DFT results

Formula  Symmetry  Case  Functional  Remark  Cell volume per atom [Å3/atom]  measured
rhombohedral Zr$_{2}$IrRu$_{3}$  R$\bar{3}$m  -0.75% (0001) biaxial strain  rMS-RPBEl  -  16.3  -
cubic CdScPdNi  F$\bar{4}$3m  -  PET-OMat-S (machine-learned potential)  -  16.6  -
cubic HfPd$_{7}$  Fm$\bar{3}$m  pressurized to 3 GPa  LAK  -  16.2  -
tetragonal RbMg$_{4}$Sb$_{3}$  P4/mmm  uniaxial strain ∥ [001]: +1%  HSE  -  31.7  -
orthorhombic GeSiCSn  I2$_{1}$2$_{1}$2$_{1}$  -  r²SCAN  -  17.9  -
monoclinic Pd$_{2}$SeS$_{3}$  P2$_{1}$  -2.4% (001) biaxial strain  rVV10  -  20.5  -
tetragonal ScTiAg$_{4}$  P4/mmm  -  SOGGA  -  17.0  -
tetragonal MgSc$_{4}$Co$_{5}$  P4/mmm  -  GGA-PBEsol  -  14.3  -
Ag2ZrCl6  R-3  -  rev-vdW-DF2  -  24.2  -
tetragonal Pt$_{7}$Co  I4/mmm  -  MACE-MPA-0 (machine-learned potential)  not the ground state  15.2  -
trigonal Hf$_{2}$ZrSiC$_{4}$  P3m1  ordered, space group P3m1, 40% unlike pairs  SevenNet-0 (machine-learned potential)  -  14.5  -
Hf5C4Se  R-3m  -  HISS  -  13.8  -
rhombohedral NaLiSnTeO$_{6}$  R3  -  HSE  -  12.6  -
tetragonal Ni$_{7}$Ga  I4/mmm  -  MACE-MPA-0 (machine-learned potential)  -  11.2  -
trigonal Mg$_{3}$Zn$_{5}$S$_{6}$Te$_{2}$  P3m1  -  HSE  -  23.2  -
orthorhombic Ba$_{2}$Pd$_{2}$SeS$_{3}$  Ima2  -  MACE-MPA-0+D3(BJ) (machine-learned potential)  -  25.4  -
hexagonal LuS  P6$_{3}$/mmc  -  GGA-PBEsol  -  18.9  LuS (Fm-3m): volume 18.82 Å³/atom (diffraction)
monoclinic NiAg$_{5}$In$_{4}$  C2/m  -  HSE  -  20.9  -
montroydite (HgO)  Pnma  -  HSE06+D3  -  17.2  volume 16.07 Å³/atom (diffraction)
monoclinic OsS$_{2}$Br$_{12}$  C2/m  pressurized to 1 GPa  r²SCAN+rVV10  -  29.0  -
rhombohedral Mg$_{2}$LaTaO$_{6}$  R$\bar{3}$  uniaxial strain ∥ [11$\bar{2}$0]: +1%  N12  -  12.6  -
monoclinic C$_{4}$HClN$_{2}$S$_{2}$  P2$_{1}$/c  -  PET-OMat-S+D3(BJ) (machine-learned potential)  -  16.4  volume 16.40 Å³/atom (100 K, diffraction)
trigonal In$_{4}$Al$_{2}$P$_{5}$As  P3m1  -  GFN1-xTB (tight binding)  -  24.7  -
monoclinic Ca$_{3}$Cd$_{2}$AsP$_{3}$  Cm  -  PET-OMAD-S (machine-learned potential)  -  21.9  -